Calculated properties

compound, space group, system, functional, remark, result, lab value
rubidium zinc fluoride (RbZnF3), Pm-3m, lattice parameters set to RbCdF3 values, GW (G₀W₀@PBEsol), -, computed electronic band gap 6.25 eV, -
Zn2HfSnN4, Pc, under an applied pressure of 16 GPa, PBE, -, first-shell Sn bond distance (max.) 2.042 Å; ΔV/V -9.080 %, -
GaAl5N3As3, P3m1, -, PET-OMat-S (machine-learned potential), -, compression modulus 93 GPa, -
ZrTiPt2Si4, Pm, -, PBE, -, shortest Pt–neighbor distance in the first coordination shell 2.525 Å; first-shell Pt bond distance (max.) 2.748 Å, -
Ge3Si, P3m1, -1.5% [0001] uniaxial strain, LDA, without LO-TO splitting, highest phonon wavenumber at q = 0 (without LO–TO splitting) 409 1/cm, -
rutile SnO2, P42/mnm, -, PBEsol, -, harmonic mean of the directional hole effective masses 1.390 m_e, -
spinel iron chromium sulfide, -, -, r2SCAN, not the ground state, max. atomic spin moment ms 3.412 Bohr magnetons, "ordered moment 3.69 μB (for Fe, at 4 K, by neutron diffraction, on a powder)"
PbAl2HfO6, P4/mmm, -, MACE-MPA-0 (machine-learned potential), without LO-TO splitting, highest phonon wavenumber at q = 0 (without LO–TO splitting) 841 1/cm, -
LiMgF3, Pm-3m, -, PBE, -, formation energy from the elements -2.74 eV atom⁻¹, -
TaWN2, Pmm2, ordered Pmm2 structure with 33% unlike-atom pairs, PBEsol, -, volume per atom 10.3 A^3/atom, -
GaAlO3, R3c, -, PBEsol, without LO-TO splitting, highest phonon wavenumber at q = 0 (without LO–TO splitting) 702 1/cm, -
HfSi2, P6/mmm, -, PBEsol, -, density of states N(E) averaged over approximately EF ± 0.2 eV 0.531 states/eV per atom; mean carrier speed at the Fermi energy 7.491 10⁵ m/s; relative energy vs. the Cmcm polymorph 416.3 meV atom⁻¹, -
tin monoxide (SnO), Pmn2_1, -2% (010) biaxial strain, r2SCAN+rVV10, -, energy difference ΔE with respect to the unstrained lattice 4.029 meV atom⁻¹; avg. in-plane stress (+ = tension) -1.781 GPa, -
ferrous chloride (FeCl2), C2/m, -, LDA, not the ground state; doubtful, density of states N(E) averaged over approximately EF ± 0.4 eV 1.087 states/eV per atom, -
InB7N8, Cmm2, -, HSE06@PBE, -, computed electronic band gap 3.88 eV, -
CdZnTe2, P3m1, -3% [11-20] uniaxial strain, rev-vdW-DF2, -, me* 0.05 m_e, -